{"compound": "monoclinic V2Ba2Te2O11", "space_group": "No. 11", "method": "r2SCANh", "ΔE_f [eV per atom]": -2.3}
{"compound": "SrTa2O6", "space_group": "Pnma", "observed": "a = 11.013, b = 7.632, c = 5.621 Å (diffraction, on the paper's own axes)", "method": "r²SCAN", "unit-cell edge length a [angstrom]": 11.047, "b-axis length [angstrom]": 7.637, "lattice parameter c [angstrom]": 5.623}
{"compound": "PbCrO4", "space_group": "P21/c", "observed": "bulk modulus 57 GPa (powder, 295 K, X-ray diffraction in a diamond cell)", "method": "PBE+U, Reuss's bound, as under hydrostatic pressure", "B_0 [GPa]": 27}
{"compound": "huanzalaite (WMgO4)", "method": "BLYP", "remark": "the highest of several in any direction", "LO(Γ) frequency [cm-1]": 865}
{"compound": "orthorhombic NaInTe2O6", "space_group": "No. 61", "method": "r2SCANh", "theoretical energy band gap [eV]": 4.3}
{"compound": "chalcopyrite AgInS2", "space_group": "I-42d", "observed": "a = 5.828, c = 11.19 Å (chalcopyrite, L.T., 298 K)", "method": "LAK", "unit-cell edge length a [angstrom]": 6.030, "lattice parameter c [angstrom]": 11.447}
{"compound": "LaPO4", "space_group": "P21/c", "observed": "formation enthalpy -1994 kJ/mol (powder, 298 K, oxide melt solution calorimetry)", "method": "r²SCAN", "ΔE_f [eV per atom]": -3.3}
{"compound": "monoclinic Zn2MoO7Se", "space_group": "No. 4", "observed": "volume 13.87 Å³/atom (293 K, diffraction)", "method": "AM05", "volume [A^3/atom]": 14}
{"compound": "Cr2CdSe4 spinel", "method": "GGA-PBEsol", "C33 [GPa]": 98.7, "C44 [GPa]": 33.5, "C66 [GPa]": 33.5}
{"compound": "orthorhombic CaGeO3 perovskite", "observed": "CaGeO3 (triclinic, P-1): formation enthalpy -1285.3 kJ/mol (298 K)", "method": "rVV10", "ΔE_f [eV per atom]": -2.4}
{"compound": "epsilon-TeI4", "system": "geometry optimized at the r²SCAN+rVV10 level", "method": "G0W0 from r2SCAN", "theoretical energy band gap [eV]": 2.6}
{"compound": "brannerite-type MgV2O6", "space_group": "C2/m", "observed": "formation enthalpy -2200 kJ/mol (298 K, Kubaschewski's thermochemical tables)", "method": "PBE+U", "remark": "it relaxed far from the starting structure", "ΔE_f [eV per atom]": -2.6}
{"compound": "orthorhombic InYBa2Te5", "space_group": "No. 36", "system": "geometry optimized at the r²SCAN+rVV10 level", "observed": "band gap 1.36 eV (powder, diffuse reflectance)", "method": "B3LYP", "theoretical energy band gap [eV]": 1.7}
{"compound": "chalcostibite CuSbS2", "space_group": "Pnma", "observed": "volume 20.70 Å³/atom (diffraction)", "method": "LAK", "volume [A^3/atom]": 23}
{"compound": "tausonite (TiSrO3)", "observed": "formation enthalpy -1671 kJ/mol, or -3.463 eV/atom (298 K, Kubaschewski's thermochemical tables)", "method": "r²SCAN", "ΔE_f [eV per atom]": -3.4}
{"compound": "layered perovskite Sr2RuO4", "space_group": "I4/mmm", "observed": "volume 13.56 Å³/atom (diffraction)", "method": "HSE06+D3", "volume [A^3/atom]": 13}
{"compound": "alpha-Sr3P2O8", "space_group": "No. 166", "observed": "bulk modulus 89.5 GPa (powder, room-temperature synchrotron XRD in multianvil press to 20 GPa)", "method": "RPBE", "B_0 [GPa]": 64}
{"compound": "TiBr2", "space_group": "P-3m1", "method": "vdW-DF3-opt2", "Ti spin moment [μ_B]": 1.22}
{"compound": "cubic BaF2", "space_group": "No. 225", "observed": "bulk modulus 58.1 GPa (298 K, ultrasonic pulse superposition)", "method": "PET-OMat, Reuss's bound at 300 K, on a structure that the potential relaxed and DFT didn't", "B_0 [GPa]": 48}
{"compound": "KNbO3", "space_group": "Pm-3m", "observed": "C44 90 GPa (cubic perovskite)", "method": "vdW-DF3-opt2", "C33 [GPa]": 409, "C44 [GPa]": 94.8, "C66 [GPa]": 94.8}
{"compound": "pyrope (Al2Mg3Si3O12)", "observed": "band gap 8.7 eV (pyrope, 300 K, normal-incidence specular reflectance)", "method": "vdW-DF-cx", "theoretical direct band gap [eV]": 5.21}
{"compound": "2H-SnS2", "space_group": "No. 164", "method": "GGA-PBE", "highest Γ-point phonon frequency including LO-TO splitting [cm-1]": 343}
{"compound": "LuNi2B2C", "space_group": "I4/mmm", "observed": "C11 293.9 GPa (77 K, ultrasonic phase method), C12 163.4 GPa (77 K, ultrasonic phase method)", "method": "optB88-vdW", "isotropic shear modulus [GPa]": 74.0, "E_iso [GPa]": 197, "aggregate Poisson's ratio": 0.328, "C11 [GPa]": 277, "C12 [GPa]": 162, "C13 [GPa]": 132}
{"compound": "α-ZrSi", "space_group": "Pnma", "observed": "formation enthalpy -37 kcal/mol (FeB type, 298 K)", "method": "HSEsol", "ΔE_f [eV per atom]": -1.1}
{"compound": "cubic perovskite CaRbF3", "observed": "band gap 10.8 eV (perovskite, impurity luminescence excitation spectrum)", "method": "r2SCANh", "theoretical direct band gap [eV]": 8.58}
{"compound": "orthorhombic CrAg2O4", "space_group": "No. 62", "system": "at the r²SCAN equilibrium geometry", "observed": "band gap 1.74 eV (orthorhombic, powder, UV-vis diffuse reflectance)", "method": "r2SCAN0", "theoretical energy band gap [eV]": 3.4}
{"compound": "hexagonal MnCsBr3", "space_group": "No. 194", "method": "HSEsol", "remark": "in its own antiferromagnetic order", "net magnetic moment μ [μ_B/atom]": 0.0}
{"compound": "monoclinic V3BiPb3O12", "space_group": "No. 9", "method": "rVV10", "volume [A^3/atom]": 17}
{"compound": "tetragonal Ta2Mn3O8", "space_group": "No. 88", "method": "RPBE", "ΔE_f [eV per atom]": -2.1}
{"compound": "hexagonal MnHoO3", "space_group": "No. 185", "observed": "volume 12.43 Å³/atom (diffraction)", "method": "revPBE", "volume [A^3/atom]": 13}
{"compound": "orthorhombic ZnGeN2", "space_group": "No. 33", "method": "PBE+D3", "ΔE_f [eV per atom]": -0.3}
{"compound": "MoSi2-type CuHf2", "space_group": "No. 139", "method": "PET-OMATPES (a learned potential that was trained on r2SCAN), at its own relaxed structure and not DFT's", "ΔE_f [eV per atom]": -0.1}